{"formula": "C30H12O4", "sg": "P-1", "case": "at 8 GPa", "xc": "rVV10", "cell parameter a [Å]": 8.323, "lattice parameter b [Å]": 8.957, "lattice constant c [Å]": 11.04, "ρ_calc [g/cm^3]": 2.055, "⟨d_NN⟩ [Å]": 1.215, "shortest C–neighbor distance in the first coordination shell [Å]": 1.075, "experimental value": "C30H12O4 (P-1): a = 9.009, b = 9.437, c = 12.056 Å (single crystal, 298 K, synchrotron single-crystal X-ray diffraction, on the paper's own axes)"}
{"formula": "C10H11NTe", "sg": "P-1", "case": "at 2 GPa", "xc": "r2SCAN+D4+SOC", "directionally averaged hole effective mass (harmonic mean) [m_e]": 2.174}